r2SCAN+D3(BJ) run on orthorhombic silicon(IV) selenide (SiSe₂) (Ibam, orthorhombic) finished: calculated band gap = 1.80 eV [experiment: SiSe2 (phase not stated): band gap 2.4 eV]
r2SCAN run on cubic titanium(IV) sulfide, at 4 GPa finished: calculated band gap = 0.00 eV [experiment: TiS2 (P-3m1) at ambient pressure: band gap 0.2 eV (approximate, degenerate semiconductor)]
HSE06@PBE run on orthorhombic LaLuAl₂O₆ (Pmma, orthorhombic) finished: calculated band gap = 6.03 eV
HSE06@PBE run on tetragonal SrAgSCl (P4/nmm, tetragonal) finished: calculated band gap = 2.19 eV
PBEsol run on GaSc2BN4 (Pm), on the lattice of GaAl2BN4 finished: calculated band gap = 2.27 eV
r2SCAN+rVV10+SOC run on trigonal Sn₃Pb₃Si₂ (P3m1, trigonal) finished: calculated band gap = 0.00 eV
HSE06 run on H (I4/mmm) finished: calculated band gap = 10.39 eV [experiment: H2 (P63/mmc): band gap 14.5 eV (vacuum-ultraviolet absorption)]
PBE run on SnAl2 (Immm), on the lattice of GaAl2 finished: calculated band gap = 0.00 eV